Calculated properties

Ge4SSe3 (Pm), at 8 GPa
functional: r²SCAN
remark: doubtful: the gap is so narrow that the bands may be crossed or inverted
calculated smallest direct gap: 0.761 eV

tetrataenite (FeNi), initialized in the P4/mmm phase
functional: PET-OMat-S (machine-learned potential)
volume: 11.2 Å³/atom
experimental value: volume = 11.49 Å³/atom (diffraction)

trigonal TiSiC₂ (P3m1)
functional: r²SCAN
calculated smallest direct gap: 1.210 eV

GeIn₂S₂Te₂, two-dimensional crystal
functional: PBEsol
mean distance to the nearest neighbour: 2.711 Å
height between the outermost atoms: 9.865 Å
lattice constant a: 3.950 Å
mean distance from the In site to its 6 nearest neighbours: 2.778 Å

rhombohedral VTaLi₂O₆ (R3), +1% [0001] uniaxial strain
functional: PBE
mean transverse strain: -0.217 %

trigonal YLaTe₃ (P3m1)
functional: PBEsol
remark: without LO-TO splitting
highest zone-center phonon: 157 cm-1

orthorhombic GaInTe₂ (I222), +2% (010) biaxial strain, out-of-plane dimension fixed
functional: PBEsol
remark: doubtful: the gap is so narrow that the bands may be crossed or inverted
calculated smallest direct gap: 0.202 eV

orthorhombic V₂Ti₂Si₃Ge (Pmmm)
functional: PET-OMat-S (machine-learned potential)
remark: without LO-TO splitting
highest zone-center phonon: 414 cm-1

V2ZrTi2N5 (Cm)
functional: PBE
mean distance from the V site to its 6 nearest neighbours: 2.135 Å

RhAl5 (R-3c)
functional: PBEsol
volume: 14.9 Å³/atom

tetragonal VTiO₄ (I4̄m2), +3.6% biaxial strain parallel to (001)
functional: PW91
calculated band gap: 0.00 eV

monoclinic ZnMgSi₂N₄ (P2₁), +1.5% (001) biaxial strain, out-of-plane dimension fixed
functional: PBEsol+D3
calculated band gap: 3.55 eV

tetragonal Co₂MgF₈ (I422)
functional: PBE+U
formation energy: -2.49 eV/atom

MoW₂Se₆, two-dimensional crystal, in the W₂MoS₆ lattice
functional: GLLB-SC
remark: doubtful
electron effective mass: 0.52 m_e

tetragonal Ti₂LaKO₆ (I4̄2m)
functional: PBEsol
volume: 11.7 Å³/atom

W2C (Pbcn), +1.6% uniaxial strain along [001]
functional: PBE
volume: 12.7 Å³/atom

tetragonal HfAl₂BaO₆ (P4/mmm)
functional: PBE
calculated band gap: 2.16 eV

monoclinic VTi₂TaO₈ (Cm)
functional: LDA+U
magnetic moment: 0.17 μB/atom

orthorhombic GaInPSb (Pmm2), in the InGaAsSb lattice
functional: r²SCAN
calculated band gap: 0.00 eV

orthorhombic Al₃PAs₂ (Cmc2₁)
functional: rSCAN
volume: 22.1 Å³/atom

ilmenite-type MgSiO₃
functional: rigid-ion Morse (force field)
volume: 9.3 Å³/atom
experimental value: volume = 8.75 Å³/atom (diffraction)

WS₂, two-dimensional crystal
functional: LDA
work function: 5.13 eV

GeFe2O4 (I41/amd)
functional: PBE+U
largest spin moment on one atom: 3.740 μB
experimental value: GeFe2O4 (Fd-3m): ordered moment = 4.05 μB (for Fe, the largest amplitude of a modulated moment, at 1.8 K, by neutron diffraction, on a powder)

rhombohedral SnZrPb₂O₆ (R3m), +0.8% biaxial strain parallel to (0001)
functional: LDA
hole mass (harmonic mean over directions): 0.835 m_e
energy relative to the unstrained cell: 1.251 meV/atom
mean in-plane stress, positive in tension: 2.232 GPa